Computed values

crystal, symmetry, system, method, remark, result, experiment
CrAl, Pm-3m, -, HSE06 hybrid DFT, not the ground state; without LO-TO splitting, top zone-centre optical mode 321 cm^-1, -
Hf2Zr2Al3, P6/mmm, -, HSE06 hybrid DFT, -, minimum optical phonon frequency ω_min at the Γ point (imaginary modes negative) 113.0 cm^-1, -
CsSiO6I, P312, -, HSE06 hybrid DFT, -, formation energy -1.4 eV atom⁻¹, -
zinc molybdenum oxide (ZnMoO4), I41/a, at a pressure of 4 GPa, PBEsol+U, -, atomic volume 10 Å³ per atom, ZnMoO4 (P-1) at ambient pressure: volume 14.27 Å³/atom (diffraction)
Ba3Sn2O7, Cmmm, "under biaxial strain of +2% in the (001) plane, other dimensions fixed", DFT (PBEsol), without LO-TO splitting, top zone-centre optical mode 676 cm^-1, -
Th2NAsO, P3m1, +0.5% biaxial strain in the (0001) plane, r2SCAN+D3(BJ)-ATM, without LO-TO splitting, top zone-centre optical mode 494 cm^-1, -
TaAuAl, P4/nmm, -, rMS-RPBEl, -, mean density of states in a window of roughly ±0.2 eV centred on E_F 0.476 states/eV per atom, -
Ti2TaS5Se, P3m1, at a pressure of 1.5 GPa, r2SCAN+D3(BJ), -, dilatation ΔV/V -3.389 %, -
Hf2TiS4Se2, Cm, -, HSE06+D3(BJ), doubtful, conduction-band effective mass 0.55 m0, -
thortveitite-type indium digermanate, -, +1% (001) biaxial strain, DFT (PBEsol), -, theoretical min. direct gap 1.904 eV, unstrained In2Ge2O7 (C2/m): band gap 4.43 eV
zinc diarsenide (ZnAs2), I4122, in the CdAs2 lattice, HSE06 hybrid DFT, -, theoretical band gap E_g 0.5 eV, "unstrained ZnAs2 (monoclinic, P21/c): band gap 1.05 eV (exciton optical spectroscopy)"
Na2LaTlI6, R3, at a pressure of 2 GPa, r2SCAN meta-GGA, -, atomic volume 39 Å³ per atom, -
Tl3OCl, C2/m, -, HISS+SOC, -, theoretical min. direct gap 1.333 eV, -
Hf4GeSi, I422, -, r2SCAN+D3(BJ)-ATM, -, formation energy -0.8 eV atom⁻¹, -
Rb2LaYTe4, P2/m, -, r2SCAN meta-GGA, -, formation energy -1.7 eV atom⁻¹, -
BaSr3Hg4In4, Pm, -, PET-OMat-S (machine-learned potential), -, bulk modulus B 32 GPa, -
BiSe2S3F, P1, -, HSE06+D3(BJ), doubtful, direction-averaged hole mass m_h (harmonic mean) 0.335 m0, -
HfPdAgIn, F-43m, -, r2SCAN+rVV10, -, formation energy -0.4 eV atom⁻¹, -
MgSr2Zn, P4/mmm, -, vdW-DF2, -, theoretical band gap E_g 0.0 eV, -
Zn2InPN4, I-4, -, PET-OMAD-S (machine-learned potential), -, atomic volume 12 Å³ per atom, -
BeHg2ZnTe4, R3m, +2.4% biaxial strain in the (10-10) plane, r2SCAN meta-GGA, -, energy relative to the unstrained structure 8.548 meV/atom; half-trace of the in-plane stress tensor (compression negative) 1.847 GPa, -
Ta5V, Cmmm, "under biaxial strain of +2.25% in the (010) plane, other dimensions fixed", r2SCAN meta-GGA, without LO-TO splitting, top zone-centre optical mode 208 cm^-1, -
NbGeP, P4/nmm, -, HSE06 hybrid DFT, -, minimum optical phonon frequency ω_min at the Γ point (imaginary modes negative) 113.2 cm^-1, -
CdZn5S4Se2, P3m1, strained +1.12% in shear between [11-20] and [1-100], HSE06 hybrid DFT, without LO-TO splitting, top zone-centre optical mode 333 cm^-1, -